First-principles data

rhombohedral BiRuFe2O6 (bismuth ruthenium iron oxide) (R3) | GGA-PBEsol (remark: doubtful) | density of states within about 0.2 eV of the Fermi energy: 0.537 states/eV per atom | spin polarization near EF: -81.07 % | maximum atom-resolved spin moment: 3.552 Bohr magnetons
InS (Fm-3m) | r2SCAN meta-GGA | atomic volume: 22.3 Å³/atom [observed: InS (Pnnm): volume = 23.29 Å³/atom (diffraction)]
tetragonal tantalum dioxybromide (P4/mmm) | HSE06@PBE | theoretical smallest direct gap: 3.517 eV
Sr2RhO2S2 (Imm2), +0.75% uniaxial strain along [001] | GGA-PBE | maximum distance from S to its first-shell neighbors: 2.626 Å | average Poisson strain: -0.178 %
ordered HfS0.5Se1.5, atomically thin sheet | rev-vdW-DF2 (remark: doubtful) | effective mass of electrons: 0.38 m0
Pb2HfTiO6 (P21/c) | GGA-PBEsol (remark: doubtful) | effective mass of electrons: 0.72 m0
tetragonal Sr2HfSnO6 (strontium hafnium tin oxide) (I4/m), uniaxial strain ∥ [110]: +1% | r2SCAN meta-GGA | theoretical band gap Eg: 4.89 eV
rhombohedral ScAgO2 (scandium silver oxide) (R3m) | SevenNet-l3i5+D3(BJ) (machine-learned potential) | heat of formation: -2.22 eV atom⁻¹
orthorhombic Ba5P4 (barium phosphide) (Pnma) | GGA-PBEsol | atomic volume: 31.7 Å³/atom [observed: volume = 32.10 Å³/atom (diffraction)]
In2NP (P3m1) | GGA-PBEsol | density of states within about 0.2 eV of the Fermi energy: 0.128 states/eV per atom
tetragonal YSc3In3N7 (yttrium scandium indium nitride) (I4mm) | PET-OMat-S (machine-learned potential) | bulk modulus B0: 168 GPa
B2 ScRu, under uniaxial strain of +3% in the [110] direction, other dimensions fixed | GGA-PBEsol | lowest zone-center optical phonon frequency (negative if imaginary): 203.8 cm^-1
MoWS4 (P-6m2), +1% biaxial strain in the (0001) plane, other dimensions held | GFN1-xTB (tight binding) (remark: doubtful: it relaxed to a cell whose proportions differ from the given one's by over 8%) | lowest zone-center optical phonon frequency (negative if imaginary): 21.96 cm^-1
orthorhombic zirconium orthosilicate (Pmma) | GGA-PBE | calculated density: 2.164 g cm⁻³ | mean nearest-neighbour distance: 1.734 Å | lattice constant a: 5.578 Å | b lattice parameter: 5.969 Å | c-axis length: 8.449 Å | mean Zr-site bond distance (CN = 4): 1.952 Å [observed: ZrSiO4 (zircon, I41/amd): density = 4.68 g/cm³ (298 K, approximate)]
orthorhombic NaV2O5 (sodium vanadium oxide) (Pmn21) | PBE+U | theoretical band gap on the k-point mesh, which may exceed the true gap (0 if below 0.1 eV): 1.38 eV
rhombohedral trinickel disulfide (R32) | DFT-LDA | density of states within about 0.2 eV of the Fermi energy: 0.381 states/eV per atom
orthorhombic ordered Hf0.75Zr0.25O2 (Amm2), -0.75% equibiaxial strain in (001) | SevenNet-0+D3(BJ) (machine-learned potential) | atomic volume: 11.0 Å³/atom
Sr2RuSnO6 (I4/m), +1.6% uniaxial strain along [001] | SevenNet-0 (machine-learned potential) | atomic volume: 13.3 Å³/atom
monoclinic SnCO4 (Cc), +1% equibiaxial strain in (001) | HSE06@PBE | theoretical band gap Eg: 4.10 eV
hexagonal dinickel germanide (P63/mmc), external pressure of 10 GPa | revPBE | atomic volume: 11.7 Å³/atom
cubic TiCo intermetallic (Pm-3m), (001) plane strained biaxially by -4.5%, remaining dimensions unchanged | GGA-PBEsol (remark: not the ground state; doubtful) | net magnetization: 0.15 μB/atom
tetragonal Hf2Ni2Al intermetallic (P4/mbm), +1.6% equibiaxial strain in (001) | GGA-PBE | strain along the (001) plane normal: -1.749 %
trigonal niobium subcarbide (P-3m1), +2.4% equibiaxial strain in (0001) | GGA-PBE | atomic volume: 14.7 Å³/atom
FeCoNi2 (Pmm2), +2.4% biaxial strain in the (010) plane | WC | theoretical band gap Eg: 0.00 eV
hexagonal CrNbVN3 (chromium niobium vanadium nitride) (P-6) | PET-OMat-S (machine-learned potential) | atomic volume: 10.1 Å³/atom
TaNb2P3 (P-3m1) | GGA-PBE | calculated density: 7.822 g cm⁻³ | mean nearest-neighbour distance: 2.531 Å | lattice constant a: 3.588 Å | c-axis length: 8.752 Å | mean P-site bond distance (CN = 6): 2.534 Å
HfSiC2 (R3m) | GGA-PBEsol (remark: doubtful) | hole conductivity effective mass (directional harmonic mean): 1.834 m0
eta2-AlCu (C2/m) | GGA-PBE | heat of formation: -0.22 eV atom⁻¹ [observed: formation enthalpy = -39.9 kJ/mol (η2)]
monoclinic YAl2N3 (yttrium aluminum nitride) (C2/c) | mBJ | theoretical smallest direct gap: 3.025 eV
monoclinic YInN2 (yttrium indium nitride) (Cm), +2.4% equibiaxial strain in (010) | PET-MAD-S 1.6+D3(BJ) (machine-learned potential) | atomic volume: 13.9 Å³/atom
monoclinic MnSbS3 (C2/m) | DFT-LDA | hole conductivity effective mass (directional harmonic mean): 0.599 m0 | maximum atom-resolved spin moment: 2.358 Bohr magnetons
fluorite-type lanthanum dihydride (Fm-3m) | PBEsol+SOC | density of states within about 0.2 eV of the Fermi energy: 0.315 states/eV per atom | Fermi velocity averaged over the Fermi surface: 5.113 10⁵ m/s